Calculated properties

Na2Ba3Ca5B6N12 (P2/m), (100) surface | r2SCAN (remark: may be polar) | surface energy σ 1.1 J m⁻²
calcium-ferrite-type CaGa₂O₄ (Pnma) | G0W0 with spin-orbit coupling | computed band gap 5.7 eV
KZr₁₈C₉Br₁₈ (P-3m1) | r2SCAN | average volume per atom 24 A^3/atom
K₂Th₂O₅ (C2/m) | PBEsol | crystallographic density D_x 5.85 g/cm^3 | energy relative to competing phases 105 meV per atom
SrCr₃O₄ (Pm-3n) | r2SCAN | weighted surface energy of the Wulff shape 1.26 J m⁻² | percentage area of the main crystallographic form in the equilibrium habit 73 % | Wulff shape flatness 1 | elongation ratio of the Wulff shape 1 | sphericity Ψ of the equilibrium particle shape 0.96 | 5 nm particle formation energy -2.077 eV per atom
MgAlTaWN4 (Pmn21) | r2SCAN | elastic shear modulus 234 GPa | modulus of elasticity 556 GPa
Ta₂O₅ (I-4) | HSE06 | computed lowest direct bandgap 4.51 eV | crystallographic density D_x 7.67 g/cm^3 | energy relative to competing phases -120 meV per atom [measured: Ta2O5 (Amm2): band gap = 4.0 eV (powder, diffuse reflectance); Ta2O5 (phase not stated): density = 8.2 g/cm³ (printed as specific gravity)]
Ba₃TiO₅ (I4/mcm) | HSE06 | average volume per atom 18 A^3/atom